Computed values

crystal	symmetry	case	functional	remark	calculated band gap [eV]	observed
In2AlAsSb2	F222	+3% uniaxial strain along [001], other dimensions held	BEEF-vdW	-	0.00	-
rhombohedral Mg5SSeTe3	R3m	-	HSE06	-	2.52	-
BaCaGeS4	P21/m	-1% uniaxial strain along [100]	HSE06	-	3.53	-
Mo2Ru3	P3m1	-	PBEsol	-	0.00	-
Ba<sub>2</sub>Bi<sub>2</sub>O<sub>5</sub>	Ima2, No. 46	-4.5% biaxial strain in the (001) plane, other dimensions held	TASK	-	2.25	-
In<sub>3</sub>B<sub>3</sub>N<sub>4</sub>As<sub>2</sub>	Amm2, No. 38	-	SG4	-	0.00	-
InGaAs<sub>2</sub>	Pmm2, No. 25	-	HSE06	-	0.00	Ga0.5In0.5As (alloy): band gap 0.8 eV (polycrystal, 100 K, direct, n = 5e16 to 2.5e18 cm-3, photoconductivity)
rokühnite (H<sub>4</sub>FeO<sub>2</sub>Cl<sub>2</sub>)	-	+3% uniaxial strain along [001]	B3LYP	doubtful	3.31	-
HfZr2CoNi2Al3	Amm2	+1% biaxial strain in the (001) plane	HSE06	-	0.00	-
Mn<sub>4</sub>ZrFe<sub>5</sub>	P4/mmm, No. 123	at 6 GPa	PBEsol	-	0.00	-
Au<sub>2</sub>AgPd<sub>2</sub>Zn<sub>2</sub>	C2/m, No. 12	-	HSE06	-	0.00	-
scheelite-type YVO<sub>4</sub>	I4<sub>1</sub>/a, No. 88	at 6 GPa	r²SCAN	-	3.15	YVO4 (zircon, I41/amd) at ambient pressure: band gap 3.8 eV (single crystal, optical absorption and reflectance)
CdGa<sub>4</sub>As<sub>4</sub>Se	R3m, No. 160	+3% uniaxial strain along [11-20]	SG4	doubtful: the gap is so narrow that the bands may be crossed or inverted	0.08	-
C<sub>13</sub>H<sub>6</sub>Cl<sub>2</sub>N<sub>3</sub>O<sub>2</sub>	P2<sub>1</sub>/c, No. 14	-4.5% biaxial strain in the (001) plane	rev-vdW-DF2	-	0.86	-
scheelite LuVO<sub>4</sub>	-	+1.6% biaxial strain in the (001) plane	r²SCAN+rVV10	-	3.03	unstrained LuVO4 (I41/amd): band gap 3.87 eV (luminescence excitation spectra)
LaBiIn<sub>2</sub>O<sub>6</sub>	P-6m2, No. 187	-	HSE06	-	2.41	-
YZrGe	P4/nmm, No. 129	-	GAM	-	0.00	-
LuNiIn<sub>2</sub>	Cmcm, No. 63	+2.4% biaxial strain in the (001) plane	r²SCAN	-	0.00	-
Zr2Co2Li	Immm	-1% uniaxial strain along [010]	PBEsol	-	0.00	-
Mg<sub>3</sub>Hg<sub>2</sub>ZnTe<sub>6</sub>	Cm, No. 8	-	HSE06	-	1.65	-
CuScO<sub>2</sub>	Fdd2, No. 43	-	HSE06	-	3.63	CuScO2 (phase not stated): optical gap 3.3 eV
NaSnBr3	P21	-	r²SCAN+rVV10	-	2.59	-
In2O3	C2/m	on the lattice of Sc2O3	HSE06	-	2.72	unstrained In2O3 (cubic bixbyite, Ia-3): band gap 2.9 eV (indirect)
Cu2HgPbS3Se	Cm	-	vdW-DF2	-	0.00	-